{"formula": "orthorhombic germanium monosulfide", "sg": "Pnma", "case": "2D slab, 2 layers", "xc": "PBE", "electron affinity χ [eV]": 3.30, "observed": "GeS (Pnma): electron affinity = 4.11 eV (photoemission ionisation energy minus band gap)"}
{"formula": "KSrCO3F(11-20) slab", "sg": "P-6m2", "case": "10.5 Å film", "xc": "PBE", "electron affinity χ [eV]": 1.75}